Cr2CoC (space group Pnma) | PBE | E_f -0.04 eV per atom
Ba2CaCuFe2F14 (space group C2/c) | r2SCAN+U | crystal density 4.58 g/cm^3 | energy relative to competing phases -4 meV/atom
PdAu2Bi3 (space group R-3m) | r2SCAN | incompressibility 83 GPa
Ag6V2O7 (space group P1) | r2SCAN | total magnetic moment per atom 0.00 μB/atom
NaBO2 (space group Cmc21) | r2SCAN+rVV10 | total magnetic moment per atom 0.00 μB/atom
KLi2MnS4 (space group I-42m) | PBE | V/N 22.4 A^3/atom
EuClF (space group P4/nmm) | r2SCAN+rVV10 | E_f -3.58 eV per atom
AgSbS2 (space group C2/c) | HSE06 | V/N 22.6 A^3/atom [experimental value: AgSbS2 (Cc): volume 23.17 Å³/atom (diffraction)]
BeMn3O4 (space group P-43m) | r2SCAN | V/N 10.9 A^3/atom
ScTi3N5 (space group Cm) | HSE06 | calculated minimum direct energy gap 2.60 eV
Eu3Be3Si2As (space group P-6m2) | r2SCAN+rVV10 | total magnetic moment per atom 2.44 μB/atom
SrBe3O4 (space group P-62c), no spin | PBE | incompressibility 136 GPa
Rb2PdBiAs (space group Ama2) | HSE06 | calculated band gap 1.33 eV
alpha-LiAlO2 (space group R-3m) | r2SCAN | crystal density 3.43 g/cm^3 | energy relative to competing phases -86 meV/atom [experimental value: density 3.41 g/cm³ (α)]
LiBaAs (space group P63/mmc) | an optimally tuned hybrid (PBE-based, with a spin-orbit correction) | calculated lowest direct band gap minus fundamental band gap from the optimally tuned hybrid 0.00 eV
KSmAu4 (space group F-43m) | r2SCAN (remark: 4f moments left out) | total magnetic moment per atom 0.00 μB/atom
EuBiO3 (space group P4/nmm) | r2SCAN+rVV10 | crystal density 8.51 g/cm^3 | energy relative to competing phases 38 meV/atom | cohesive energy 4.96 eV per atom | DOS(E_F) 0.10 per eV per atom
AlF3 (space group P213) | r2SCAN | E_f -3.74 eV per atom [experimental value: AlF3 (R-3c): formation enthalpy -1510.4 kJ/mol, or -3.9136 eV/atom (single crystal, 298.15 K, fluorine combustion calorimetry)]
Sc3Zr3N2S4 (space group R3m) | r2SCAN | total magnetic moment per atom 0.00 μB/atom
AgGaTe2 (space group I-42d) | r2SCAN+rVV10 | incompressibility 49 GPa [experimental value: bulk modulus 35.7 GPa (chalcopyrite)]
cubic SrCoO3, element: Li | the filling of voids (a learned potential's choice of filling) | lithium atoms accommodated per host formula unit 1
TaVFe6 (space group P4/mmm) | r2SCAN | largest site-resolved magnetic moment 2.77 μB | magnetisation μ_0M 1.31 T | magnitude of the spin polarisation P at the Fermi energy 27 %
KAcSn2O6 (space group I-42m) | r2SCAN+rVV10 | crystal density 7.41 g/cm^3 | energy relative to competing phases -15 meV/atom | cohesive energy 5.32 eV per atom
DyNiB4 (space group Cmmm) | PBE | V/N 9.7 A^3/atom